| Crystal | Space group | System | Method | Remark | Cell volume per atom [A^3/atom] | observed |
|---|---|---|---|---|---|---|
| GaAlNP | P3m1 | uniaxial [0001] strain of +3% | PBEsol | - | 15.7 | - |
| Cu₂ScAlSe₄ | I4̄2m | - | r2SCAN | - | 22.8 | - |
| KInS | P21/m | - | r2SCAN | - | 30.5 | - |
| Cu₂MnSnSSe₃ | Cm | - | PBEsol | - | 22.0 | - |
| KNa2AuS2 | Pnnm | - | SevenNet-l3i5 (machine-learned potential) | doubtful: it relaxed to a cell whose proportions differ from the given one's by over 8% | 28.1 | - |
| NbRh | P4/mmm | - | HSE06 | - | 15.4 | volume = 15.38 Å³/atom (diffraction) |
| MgCdHf₂O₆ | Amm2 | - | PBEsol | - | 11.6 | - |
| LuAl2Si2 | P-3m1 | -1.6% biaxial strain in the (0001) plane | HSE06 | - | 19.0 | - |
| BaScSi | P4/nmm | - | revTPSS | - | 28.6 | - |
| AgSr₂LaSe₄ | P2/m | - | PET-OMat-S (machine-learned potential) | - | 29.2 | - |
| Mo₄Pt₃Cu | Cmm2 | - | PET-OMat-S (machine-learned potential) | - | 15.0 | - |
| Mg₂Cd₂Hg₂Te₃S₃ | C2 | - | PBEsol | - | 28.6 | - |
| Hf₄PdZn | Cmmm | - | PBEsol | - | 19.0 | - |
| KAuC₂ | P4₂/mmc | biaxial ε∥ = -1.2%, (001) plane | PBEsol | - | 24.0 | - |
| Y₆Zn₃HgIn₂ | I4mm | - | PBEsol | - | 23.5 | - |
| Ca₂AgMg | Amm2 | - | MS-PBEl | - | 31.0 | - |